DFT results

We ran DFT-PBEsol on silver chromium disulfide (AgCrS2) (space group R3m) (+1.5% [1-100] uniaxial strain, lateral dimensions fixed) and found that its magnetic moment per atom is 0.75 μB per atom.
We ran PBE+U on KCoNb2O7 (space group Pmc21) and found that its magnetic moment per atom is 0.00 μB per atom.
We ran DFT-PBEsol on cesium trichlorochromate(II) (CsCrCl3) (space group P63/mmc) and found that its magnetic moment per atom is 0.80 μB per atom.
We ran DFT-PBE on Fe2SnSi (space group P-6m2) (external pressure of 3 GPa) and found that its magnetic moment per atom is 0.58 μB per atom.
When MnZn2S3 (space group I-4m2) is calculated with DFT-HSE06, the magnetic moment per atom is 0.00 μB per atom.
We ran DFT-PBEsol on VNiP (space group F-43m) and found that its magnetic moment per atom is 0.58 μB per atom.
We ran DFT-r2SCAN on Ca5Mn4CO13 (space group Pm) and found that its magnetic moment per atom is 0.70 μB per atom.
When Fe3Pt2Ni3 (space group Pmmm) (+4.5% shear, axes [100] and [010]) is calculated with DFT-PBE, the magnetic moment per atom is 1.43 μB per atom.
We ran DFT-PBE on Fe3CoPd2 (space group P3m1) and found that its magnetic moment per atom is 1.71 μB per atom.
When PbRuO3 (space group Pm-3m) (external pressure of 7.5 GPa) is calculated with DFT-PBEsol, the magnetic moment per atom is 0.20 μB per atom.
When full-Heusler Co2MnGa (external pressure of 4 GPa) is calculated with DFT-PBE, the magnetic moment per atom is 1.02 μB per atom. Measurements on Co2MnGa (Fm-3m) at ambient pressure find a saturation moment per atom of 1.02 μB.
When H12CuSnN2O6 (space group P-1) (under biaxial strain of -3% in the (100) plane) is calculated with MS2, the magnetic moment per atom is 0.05 μB per atom.
When Fe3Co4PtPd4 (space group Pmm2) is calculated with WC, the magnetic moment per atom is 1.44 μB per atom.
When Rb2MnS2 (space group Ibam) is calculated with DFT-PBE (remark: not the ground state), the magnetic moment per atom is 1.00 μB per atom.
When BaCaMn2Bi4 (space group P4mm) (-2% biaxial strain in the (100) plane) is calculated with DFT-PBE (remark: not the ground state), the magnetic moment per atom is 0.98 μB per atom.
When TlCuAl2O4 (space group P-6m2) is calculated with WC, the magnetic moment per atom is 0.02 μB per atom.
We ran DFT-r2SCAN on CrNiAs (space group P-62m) and found that its magnetic moment per atom is 1.05 μB per atom. In experiments on it, the saturation moment per atom is 0.3713 μB (powder, 4.2 K, SQUID magnetometry).
We ran DFT (LDA) on MnB2 (space group P6/mmm) (at 10 GPa) and found that its magnetic moment per atom is 0.00 μB per atom. Measurements on MnB2 (AlB2 type, P6/mmm) at ambient pressure find a saturation moment per atom of 0.0833 μB (bulk magnetic measurements).
When SmSbTe (space group P4/nmm) is calculated with DFT-PBE, the magnetic moment per atom is 1.80 μB per atom.
When rutile NiF2 (space group P42/mnm) is calculated with LAK, the magnetic moment per atom is 0.00 μB per atom.
When SrTi2ZrO6 (space group P4/mmm) (external pressure of 16 GPa) is calculated with DFT-r2SCAN, the magnetic moment per atom is 0.00 μB per atom.
We ran DFT (LDA) on WVMo2Te8 (space group P3m1) and found that its magnetic moment per atom is 0.07 μB per atom.
When AuCrSe2 (space group P-3m1) is calculated with DFT-PBE, the magnetic moment per atom is 0.77 μB per atom.
When Ba2RuNbO6 (space group P4/mmm) (under biaxial strain of +0.8% in the (110) plane) is calculated with DFT-PBE, the magnetic moment per atom is 0.13 μB per atom.